Simulation summary

rutile titanium dioxide, -0.8% [001] uniaxial strain | PBE+D3(BJ)-ATM | lowest optical phonon at the zone centre (negative if imaginary): 43.46 cm⁻¹ | mean electronic relative permittivity: 7.781 | long-wavelength refractive index (mean over directions): 2.789; vs experiment: unstrained TiO2 (P42/mnm): electronic permittivity 6.34 (average over crystal directions); unstrained TiO2 (rutile, P42/mnm): refractive index 2.903 (at 589 nm, higher of two principal indices)